Computed values

Compound; Symmetry; System; Method; Remark; Result; lab value
tetragonal NbTi2ZrN4; P4mm; Sn dopant on a Ti site (site 1 of 2), site fraction 1/8; HSE; -; substitutional energy 6.71 eV; -
(001) orthorhombic calcium zirconate surface; Pnma; 8.3 Å thin film; GGA-PBEsol; -; CBM depth below vacuum 2.18 eV; -
C14 Co2Nb; -; Hf dopant on a Nb site, site fraction 1/12; BEEF-vdW; doubtful: it includes the strain energy of another functional's geometry; substitutional energy -0.66 eV; -
monoclinic Ag3TeSe2SF; Cm; -; r²SCAN; -; CBM effective mass 0.41 m0; -
orthorhombic CuAg5Mg2; Pbam; neutral native Mg interstitial, 32-site supercell, all Δμ = 0 relative to the elemental phases; HSE; doubtful: it includes the strain energy of another functional's geometry; formation enthalpy 2.10 eV; -
SrSb2; P21/m; Zr substituting for Sr, 1 in 8; HSE; -; D(E) averaged from about 0.4 eV below to about 0.4 eV above EF 0.247 states/eV per atom; -
(11-20) rhombohedral ordered Hg0.4Zn0.6Se0.6Te0.4 surface; R3m; 4.2 Å thin film; GGA-PBEsol; -; ionization energy 5.47 eV; -
H2FePO5; C2/c; N substituting for O (next to 2 H), 5% N; GW (G0W0@r2SCAN); not the ground state; "calculated widest gap in the density of states around EF 1.651 eV; calculated HOMO-LUMO energy gap ΔEHL 1.651 eV"; -
tetragonal SnZn3Ag12; P4/mmm; neutral interstitial Ar, 32-site supercell, all Δμ = 0 relative to the elemental phases; GGA-PBEsol; -; formation enthalpy 5.86 eV; -
tetragonal AuRhHf4; P4/mmm; neutral vacancy on the Hf sublattice (12-fold site), supercell size: 24 atoms; GGA-PBEsol; -; D(E) averaged from about 0.4 eV below to about 0.4 eV above EF 0.841 states/eV per atom; -
(010) monoclinic ordered Hg0.5Zn0.5S surface; Cm; 9.8 Å thin film; r2SCAN+SOC; doubtful: it includes the strain energy of another functional's geometry; surface formation energy 0.36 J m-2; -
trigonal Sc10Ge3Te3; P31m; -; r2SCAN+SOC; -; D(E) averaged from about 0.4 eV below to about 0.4 eV above EF 0.750 states/eV per atom; -
rhombohedral chromium(III) chloride; -; -; vdW-DF-cx; -; "hole eff. mass (directional harmonic avg.) 2.737 m0; maximum local spin moment 2.955 μB"; ordered moment = 2.86 μB (for Cr, at 5.5 K, by neutron diffraction, on a single crystal)
Ni6Nb2Ta5; -; slab model of the (10-11) surface, around 8 Å in thickness, indices relative to the ordered structure's axes, outermost Nb exchanged for V; GGA-PBEsol; -; workfunction 4.49 eV; -
(010) monoclinic Bi2ZnF8 surface; C2/m; 11.0 Å thin film; r²SCAN; -; calculated band gap 4.88 eV; -
GeSi3; P-4m2; (100) surface, 5.8 Å film, hydrogen-capped; HSE; -; calculated band gap 2.08 eV; -
Ba6Cu3Al2Ga19; P2; far pair; r²SCAN; -; pair interaction energy (negative = attractive) 0.133 eV; -
tetragonal Ga6RhSr; P4/mmm; -; r2SCAN+SOC; -; D(E) averaged from about 0.4 eV below to about 0.4 eV above EF 0.320 states/eV per atom; -
(100) orthorhombic B2NP surface; Pmn2_1; 12.9 Å thin film; r2SCAN+D3(BJ)-ATM; -; surface formation energy 0.12 J m-2; -
tetragonal RuTiBa2O6; P4/mmm; neutral Ti-on-Ba antisite defect, 30-site supercell, all Δμ = 0 relative to the elemental phases; r²SCAN; -; formation enthalpy 2.22 eV; -
monoclinic ordered PbSn3Se2.5S1.5; Cm; -; rev-vdW-DF2; -; mean atomic volume 26.6 A^3/atom; -
Pt8In2P; Cmmm; Cd substituting for In, 1 in 6; r²SCAN; -; "a-axis lattice constant 5.612 angstrom; cell parameter along the b axis 5.613 angstrom; c 11.11 angstrom; mean dopant-site bond length (CN = 12) 2.851 angstrom; relative change in mean atomic volume -0.080 %"; -
rhombohedral GeSb2Se2Te2; R-3m; -; GGA-PBEsol; without LO-TO splitting; ω_max(Γ) 175 1/cm; -
tetragonal NiCoFe; P4/mmm; -; GGA-PBEsol; -; "D(E) averaged from about 0.2 eV below to about 0.2 eV above EF 1.069 states/eV per atom; electron spin polarization in an energy window around EF -45.87 %; polycrystalline shear modulus in the Voigt-Reuss-Hill approximation 99.31 GPa; polycrystalline Young's modulus (Hill) 257.1 GPa; C11 385.8 GPa; C12 62.67 GPa"; NiCoFe (alloy, Fm-3m): shear modulus = 65 GPa (isotropic average from single-crystal sound velocities), Young's modulus = 174 GPa (isotropic average from single-crystal sound velocities)